First-principles data

## orthorhombic perovskite KNbO₃
DFT-LDA results
cell volume per atom: 12.4 Å³/atom
measured: volume 12.94 Å³/atom (diffraction)

## VTiPtSe₆ in No. 156
rev-vdW-DF2 results
DOS within ~0.2 eV of EF: 0.415 states/eV per atom
near-EF spin polarization: 46.77 %
highest spin magnetic moment among all atomic sites: 1.260 μ_B